Calculations on Li2TlI3 (P-4m2) (pressurized to 1 GPa) with vdW-DF3-opt1 yield a calculated band-gap energy of 2.6 eV.
Calculations on Al2B3N5 (I-4m2) with WC yield a calculated band-gap energy of 2.4 eV.
With HSE06, we obtain for LuMoO4Br (P-1) a calculated band-gap energy of 3.1 eV.
With HSE06, we obtain for LaTiAu2Ga (I-4m2) a calculated band-gap energy of 0.0 eV.
With HSE06, we obtain for ZrNBr (P4/nmm) a calculated band-gap energy of 3.4 eV.
With HSE06, we obtain for Mg2Y2LuIn (P-3m1) (-1.5% (0001) biaxial strain) a calculated band-gap energy of 0.0 eV.
With MVS, we obtain for TiO2 (Pna2_1) (uniaxial [010] strain of +2%) a calculated band-gap energy of 4.0 eV. Measurements on unstrained TiO2 (anatase, I41/amd) find a band gap of 3.2 eV (bulk value).
Calculations on Ba2TlTaO6 (Fm-3m) with HSE06 yield a calculated band-gap energy of 4.0 eV.
With MVS, we obtain for MgLi2SnTe4 (I-4) (pressurized to 3 GPa) a calculated band-gap energy of 2.0 eV.
With r2SCAN+rVV10, we obtain for Hf3PtS3Se5 (P3m1) (+1% (0001) biaxial strain) a calculated band-gap energy of 0.5 eV.
With SCAN, we obtain for c-BN (uniaxial [111] strain of +2.4%) a calculated band-gap energy of 4.9 eV. Experimentally, unstrained BN (cubic, F-43m) has a band gap of 6.36 eV.
Calculations on AlB4N5 (I-4) with DD-RSH-CAM yield a calculated band-gap energy of 6.1 eV.
With HISS, we obtain for TiNbSi2As2 (P4mm) a calculated band-gap energy of 0.0 eV.
With HSE06, we obtain for TaTiN2 (P321) a calculated band-gap energy of 0.0 eV.
Calculations on W2Ru (Cmmm) with HSE06 yield a calculated band-gap energy of 0.0 eV.
With HSE06, we obtain for Pd3AgCu2 (P-3m1) a calculated band-gap energy of 0.0 eV.
Calculations on SbNbO4 (I4_1/a) with PBE0 yield a calculated band-gap energy of 3.6 eV. Experiment gives SbNbO4 (Pna21) a band gap of 3.1 eV (powder, diffuse reflectance).
With B1WC, we obtain for Na2AsPS4 (P1) a calculated band-gap energy of 2.5 eV.
With HSE06, we obtain for Na2CdZn3AlGaSe8 (P1) (at the lattice parameters of Na2CdZn3AlGaS8) (remark: doubtful: this method may have relaxed the cell to another structure than the given one) a calculated band-gap energy of 3.0 eV.
Calculations on RbSnInBr5Cl (P1) with evGW0@r2SCAN yield a calculated band-gap energy of 4.2 eV.
With DD-r2SCANH, we obtain for Mg3HgS4 (P-43m) (uniaxial [001] strain of -1.5%) a calculated band-gap energy of 3.5 eV.
Calculations on BiTe2 (C2/m) with HSE06+D3(BJ) yield a calculated band-gap energy of 0.7 eV.
With DD-r2SCANH, we obtain for SrGaAlS4 (P4/nbm) (at the lattice parameters of BaGaAlS4) a calculated band-gap energy of 4.8 eV.
With HSE06, we obtain for Zr3CdC (Pm-3m) a calculated band-gap energy of 0.0 eV.
With r2SCAN, we obtain for TaHfInC (P-6m2) a calculated band-gap energy of 0.0 eV.
Calculations on GeSi3 (P-4m2) (under +1.5% shear between [100] and [001]) with HSE06 yield a calculated band-gap energy of 0.9 eV.
Calculations on α-Ca (uniaxial [111] strain of +1.5%) with PBEsol yield a calculated band-gap energy of 0.0 eV. When unstrained Ca (fcc, Fm-3m) is measured, the band gap is 0 eV (a metal, no gap).
With HSE06, we obtain for LiNbO3-type MgSiO3 a calculated band-gap energy of 7.5 eV. When MgSiO3 (enstatite, Pbca) is measured, the band gap is 8.8 eV (300 K, normal-incidence specular reflectance).
Calculations on Mg3ZnSi4As8 (P1) with r2SCAN yield a calculated band-gap energy of 1.6 eV.
With vdW-DF2, we obtain for Cu (under +1.8% shear between [001] and [110]) a calculated band-gap energy of 0.0 eV. Measurements on unstrained Cu (Fm-3m) find a band gap of 0 eV (a metal, no gap).
With HSE06, we obtain for ScRuCo2C (P4/mmm) (-2% (001) biaxial strain) a calculated band-gap energy of 0.0 eV.
With r2SCAN, we obtain for Cd2Sn2S3Se (Cm) (remark: doubtful: so small a gap may close between the k-points) a calculated band-gap energy of 0.1 eV.